{"compound": "AgMnTiS4", "space_group": "Imma", "method": "PBEsol+DMFT", "theoretical energy band gap [eV]": 0.00}
{"compound": "SrCaIrGaO6", "space_group": "Cm", "system": "uniaxially strained by -2% along [001]", "method": "r2SCAN", "theoretical energy band gap [eV]": 0.00}
{"compound": "LaErLi2Si2", "space_group": "P-3m1", "method": "r2SCAN", "theoretical energy band gap [eV]": 0.00}
{"compound": "Cu6Ge", "space_group": "R-3m", "method": "HSE06", "theoretical energy band gap [eV]": 0.00}
{"compound": "ordered Zr0.5Ti0.5S2", "space_group": "P2/m", "system": "-3% isotropic strain within the (100) plane", "method": "HSE06+D3", "theoretical energy band gap [eV]": 0.61}
{"compound": "Sc2GeO5", "space_group": "C2/c", "system": "uniaxially strained by +2% along [010]", "method": "AM05", "theoretical energy band gap [eV]": 4.26}
{"compound": "BaSrGeAs2", "space_group": "P21", "system": "+1.5% isotropic strain within the (001) plane", "method": "r2SCAN", "theoretical energy band gap [eV]": 0.73}
{"compound": "YCoGa5", "space_group": "P4/mmm", "system": "+1.5% isotropic strain within the (001) plane", "experiment": "unstrained YCoGa5 (P4/mmm): band gap 0 eV (a metal, no gap)", "method": "r2SCAN", "theoretical energy band gap [eV]": 0.00}
{"compound": "Fe5Si", "space_group": "P-3m1", "system": "-0.5% isotropic strain within the (0001) plane", "method": "LDA", "theoretical energy band gap [eV]": 0.00}
{"compound": "Mn2Ir2Co2GaSi", "space_group": "P-4m2", "system": "-0.75% isotropic strain within the (001) plane", "method": "PBEsol+DMFT", "theoretical energy band gap [eV]": 0.00}
{"compound": "Fe5Al3", "space_group": "Cmmm", "system": "+1.5% axial strain along [001] at fixed cross-section", "method": "HSE06", "theoretical energy band gap [eV]": 0.00}
{"compound": "C4H12I4N2", "space_group": "P-1", "system": "at 3 gigapascals", "method": "DD-r2SCANH", "theoretical energy band gap [eV]": 3.28}
{"compound": "BiVF6", "space_group": "Fm-3m", "method": "r2SCAN", "theoretical energy band gap [eV]": 0.00}
{"compound": "ZrAgZn", "space_group": "P-62m", "system": "+3.6% shear strain between [0001] and [1-100]", "method": "rev-vdW-DF2", "theoretical energy band gap [eV]": 0.00}
{"compound": "Nb2S2SeTe", "space_group": "Pm", "system": "fixed Ti2S2SeTe cell", "method": "HSE12s", "theoretical energy band gap [eV]": 0.00}
{"compound": "LiBa2CuAs2", "space_group": "P-6m2", "system": "on the lattice of LiBa2CuP2", "method": "HSE06", "theoretical energy band gap [eV]": 0.91}
{"compound": "Hf3Zr2VN6", "space_group": "P3m1", "system": "(0001) biaxial strain, ε_∥ = +2%, ε_⊥ = 0", "method": "HISS", "theoretical energy band gap [eV]": 0.00}
{"compound": "WCoRu3", "space_group": "Cm", "system": "uniaxially strained by -0.5% along [001]", "method": "PBEsol", "theoretical energy band gap [eV]": 0.00}
{"compound": "Li3SO4F", "space_group": "P-43m", "method": "HSE06", "theoretical energy band gap [eV]": 8.56}
{"compound": "NiNbGe2", "space_group": "P4/nmm", "system": "spins alternating (001) planes", "method": "PBEsol", "theoretical energy band gap [eV]": 0.00}
{"compound": "dilithium oxide", "space_group": "Pnma", "system": "at 4 gigapascals", "experiment": "Li2O (Fm-3m) at ambient pressure: band gap 8.0 eV", "method": "LDA", "theoretical energy band gap [eV]": 6.21}
{"compound": "Ti6PtIn", "space_group": "Pm-3", "system": "at 1.5 GPa", "method": "HSE06", "theoretical energy band gap [eV]": 0.00}
{"compound": "MnAu2Ga", "space_group": "Fm-3m", "method": "OFR2", "theoretical energy band gap [eV]": 0.00}
{"compound": "CoCuIn", "space_group": "I4mm", "method": "r2SCAN", "theoretical energy band gap [eV]": 0.00}